Calculated properties

| compound | symmetry | case | functional | remark | result | lab value |
|---|---|---|---|---|---|---|
| hexagonal diamond (carbon) | - | (0001) facet, 8.3 Å slab, dangling bonds saturated with H | r²SCAN | - | distance between the film's outermost nuclei other than H 6.733 Å; shortest distance between two atoms other than H 1.527 Å | - |
| Mg2PCl | R3m | Se substituting for Cl, under +1.2% of biaxial strain in the (0001) plane (on the ordered crystal's own axes), 1 in 7 | PBEsol | doubtful | net spin moment of the cell 0.000 μB; largest spin moment on one atom 0.000 μB | - |
| InPb | I-4m2 | - | optB88-vdW | - | density of states within about 0.4 eV of the Fermi level 0.574 states/eV per atom | - |
| PtNi2(001) slab | P2/m | t_film = 6.3 Å | vdW-DF-cx | - | density of states within about 0.2 eV of the Fermi level 1.732 states/eV per atom; spin polarisation near the Fermi level -74.15 %; largest spin moment on one atom 0.848 μB | - |
| HfO2 | P42/nmc | neutral Hf interstitial, 24-atom cell, Hf-rich | PBEsol | doubtful: it includes the strain energy of another functional's geometry | formation energy 4.12 eV | - |
| GaAl2Sb3 | P3m1 | - | B3LYP | - | theoretical widest gap near the Fermi level 1.561 eV; theoretical gap between filled and empty levels 1.561 eV | - |
| W3S5Te | Cm | sheet, 1 layer | PBE+D3(BJ) | - | theoretical smallest direct gap 1.802 eV | - |
| WSeTe | P-6m2 | phosphorus substituting for selenium, 1 of 8 replaced | rev-vdW-DF2 | - | substitution energy 0.94 eV | - |
| 2H-tantalum disulfide | - | nanosheet, 3L | PBE+D3(BJ) | - | cleavage energy 0.55 J/m² | - |
| Sc3Al2N5 | Immm | - | PBEsol | - | formation energy -1.71 eV per atom | - |
| vacancy-ordered double perovskite cesium hexabromoplatinate(110) slab | - | t_film = 7.5 Å | r2SCAN+D3(BJ)-ATM | - | surface energy 0.19 J/m² | - |
| MgHfB4 | Pmmm | Ag substituting for Mg, 1 in 4 | r²SCAN | - | density of states within about 0.4 eV of the Fermi level 0.204 states/eV per atom | - |
| BiSbSe3 | - | neutral Se vacancy (next to 2 Bi and 1 Sb) in a sheet, 20-atom cell, from the pure elements | PBE | - | formation energy 1.44 eV | - |
| Ta2SSe3 | Pm | sheet, 2 layers | PBE+D3(BJ) | - | cleavage energy 0.58 J/m² | - |
| In2Ga2As3N | Pm | - | PET-MAD-S 1.6 (machine-learned potential) | - | bulk modulus 71 GPa | - |
| MgZnO2 | P3m1 | neutral magnesium antisite on the zinc site, supercell size: 36 atoms | optB88-vdW | - | theoretical widest gap near the Fermi level 2.077 eV; theoretical gap between filled and empty levels 2.077 eV | MgZnO2 (alloy, P63mc): band gap 4.5 eV (film) |
| Co3PdSi4 | R3 | neutral palladium antisite on the silicon site (next to 6 Co, 1 Pd and 6 Si), 32-atom cell, μi = μi(pure element) | LDA | doubtful: it includes the strain energy of another functional's geometry | formation energy 0.55 eV | - |
| TlSe-type thallium indium disulfide(100) slab | - | t_film = 3.9 Å | HSE06@PBE | - | ionization energy 6.21 eV | - |
| CdHgSSe | P3m1 | antimony substituting for selenium, 1 of 9 replaced | PBEsol | - | substitution energy 1.96 eV | - |
| Ta6C2N(11-20) slab | P312 | t_film = 5.4 Å | PBE | - | surface energy 3.39 J/m² | - |
| boron nitride | Fmm2 | nanosheet, 5L | LDA | - | hole mass (harmonic mean over directions) 0.902 m_e | - |
| TiTaSi4 | Amm2 | - | PBEsol | - | volume 14.2 Å³ per atom | - |
| MoCoNiSi6(100) slab | I4mm | t_film = 3.6 Å | PBE | - | mean distance to the nearest neighbour 2.321 Å; distance between the film's outermost nuclei 3.163 Å; shortest distance between two atoms 2.235 Å | - |
| SnSi4Ge5 | Cm | neutral Ge vacancy (site 5 of 5), 30-atom cell | PBE | - | mean outward shift of the defect site's first shell of neighbours -0.489 Å; largest shift of a host atom 1.985 Å | - |